formula & space group & expt. & theory & result \\
\hline
Ag$_{3}$SbTe$_{3}$ & R-3, No. 148 & - & r2SCAN+rVV10 & frequency of the highest phonon mode 151 cm^-1; highest long-wavelength LO phonon frequency ω$_{LO}$ 147 cm^-1; mean phonon frequency 85 cm^-1; Θ$_{D}$ from the first moment of the phonon DOS 163 K; widest gap in the phonon density of states 0 cm^-1; zero-point energy (ZPE) 15.8 meV per atom \\
Heusler Pd$_{2}$HfAl & Fm-3m, No. 225 & Debye temperature 182 K (polycrystal, calorimetric, T³ term of the low-temperature heat capacity) & r²SCAN & frequency of the highest phonon mode 266 cm^-1; mean phonon frequency 134 cm^-1; Θ$_{D}$ from the first moment of the phonon DOS 257 K; widest gap in the phonon density of states 82 cm^-1; zero-point energy (ZPE) 24.9 meV per atom; specific heat c$_{v}$ at 298 K 0.228 kJ/(kg K) \\
ScPtIn & P-62m, No. 189 & - & r²SCAN & frequency of the highest phonon mode 226 cm^-1; mean phonon frequency 131 cm^-1; Θ$_{D}$ from the first moment of the phonon DOS 252 K; widest gap in the phonon density of states 0 cm^-1; zero-point energy (ZPE) 24.4 meV per atom; specific heat c$_{v}$ at 298 K 0.203 kJ/(kg K) \\
C$_{16}$H$_{12}$N$_{2}$O$_{2}$ & P-1, No. 2 & - & r2SCAN+rVV10 & frequency of the highest phonon mode 3227 cm^-1; mean phonon frequency 1135 cm^-1; Θ$_{D}$ from the first moment of the phonon DOS 2176 K; widest gap in the phonon density of states 1438 cm^-1; zero-point energy (ZPE) 211.0 meV per atom; specific heat c$_{v}$ at 298 K 1.05 kJ/(kg K) \\